Calculations on InGaSe<sub>3</sub> in Cc with HSE06 yield a computed least direct gap of 1.79 eV.

Calculations on MoO<sub>3</sub> in P-1 with HSE06 yield a computed least direct gap of 2.91 eV and a computed band gap with spin-orbit coupling of 2.91 eV. Experiment gives MoO3 (Pnma) a band gap of 2.8 eV (powder, diffuse reflectance). Experiment gives MoO3 (orthorhombic alpha-MoO3, Pnma) a smallest direct gap of 3.2 eV (nanostructure, diffuse reflectance spectroscopy).

With HSE06, we obtain for Cs3InBiAs in Ima2 a computed least direct gap of 0.94 eV and a computed band gap with spin-orbit coupling of 0.63 eV.

With HSE06, we obtain for ZrW<sub>2</sub>O<sub>8</sub> in C2/c a computed least direct gap of 5.09 eV, a density of 6.79 g/cm³ and an energy above competing phases of 36 meV/atom. In the lab, ZrW2O8 (P213) shows an optical gap of 4.0 eV (at an unstated temperature). In the lab, ZrW2O8 (P213) shows a density of 5.072 g/cm³.

With r2SCAN, we obtain for CaTiV<sub>2</sub>O<sub>8</sub> in P2<sub>1</sub>/m a computed least direct gap of 2.41 eV.

Calculations on PbLaBi<sub>3</sub>Si<sub>3</sub>O<sub>13</sub> in P6<sub>3</sub> with HSE06 yield a computed least direct gap of 5.10 eV.

Calculations on Sc<sub>7</sub>As<sub>3</sub>Se<sub>6</sub> in P4/mmm with HSE06 yield a computed least direct gap of 0.18 eV.

With HSE06, we obtain for zinc-blende ScN in F-43m a computed least direct gap of 3.65 eV and a density of 3.40 g/cm³. Experiment gives ScN (B1, Fm-3m) a density of 4.21 g/cm³. Experiment gives ScN (rock-salt, Fm-3m) a smallest direct gap of 2.1 eV.

Calculations on CaHf<sub>4</sub>TiCo<sub>4</sub>PtSb<sub>6</sub> in P3m1 with HSE06 yield a computed least direct gap of 1.05 eV.

With r2SCAN+U, we obtain for TiNbO<sub>4</sub> in C2/c a computed least direct gap of 1.53 eV.

With HSEsol, we obtain for Tl<sub>2</sub>Hg<sub>4</sub>AlBr<sub>3</sub>Cl<sub>6</sub> in P-1 a computed least direct gap of 3.78 eV, a computed band gap with spin-orbit coupling of 3.47 eV, a density of 5.22 g/cm³ and an energy above competing phases of 27 meV/atom.

With HSE06, we obtain for HgGa2S2 in R-3m a computed least direct gap of 1.23 eV.

Calculations on Cu2B2SeS3 in C2 with r2SCAN yield a computed least direct gap of 1.80 eV.

Calculations on MgGa<sub>2</sub>O<sub>4</sub> in P4<sub>1</sub>22 with HSE06 yield a computed least direct gap of 4.90 eV and a computed band gap with spin-orbit coupling of 4.76 eV.

With HSEsol, we obtain for CaCd3Ti2Sn2O12 in P1 a computed least direct gap of 4.41 eV, a density of 6.66 g/cm³ and an energy above competing phases of 30 meV/atom.

With HSE06+D3, we obtain for HfBr2 in P63/mmc a computed least direct gap of 1.97 eV, a density of 8.14 g/cm³ and an energy above competing phases of 12 meV/atom.